GdFe3 (R-3m): theory against experiment

### Formation energy
| source | value | notes |
|---|---|---|
| PBEsol | -0.001 eV/atom | calculated |
| PET-OMat-S (machine-learned potential) | -0.001 eV/atom | calculated |
| lab | -37.2 kJ/mol, or -0.09639 eV/atom | formation enthalpy, 298 K, solution calorimetry in molten Al |
| lab | -37.2 kJ/mol, or -0.0964 eV per atom | formation enthalpy, at 298 K, by solution calorimetry |

### Lattice constant a
| source | value | notes |
|---|---|---|
| PBEsol | 4.977 Å | calculated |
| lab | 5.148 Å | diffraction |

### Net moment
| source | value | notes |
|---|---|---|
| PBEsol+U | 2.958 μB/atom | calculated |
| PBEsol | 2.932 μB/atom | calculated |
| lab | 0.4 μB | saturation moment per atom, PuNi3 type |
| lab | 0.403 μB/atom | at 2 K, by SQUID magnetometry, on a polycrystal |
| lab | 0.468 μB | saturation moment per atom |
| lab | 0.4025 μB | saturation moment per atom, 2 K, SQUID magnetometry |

### Volume
| source | value | notes |
|---|---|---|
| PBEsol | 14.22 Å³/atom | calculated |
| PET-OMat-S (machine-learned potential) | 15.34 Å³/atom | calculated |
| lab | 15.70 Å³/atom | diffraction |

### Lattice constant c
| source | value | notes |
|---|---|---|
| PBEsol | 23.86 Å | calculated |
| lab | 24.707 Å | PuNi3 type, X-ray diffraction |
| lab | 24.7 Å | rhombohedral |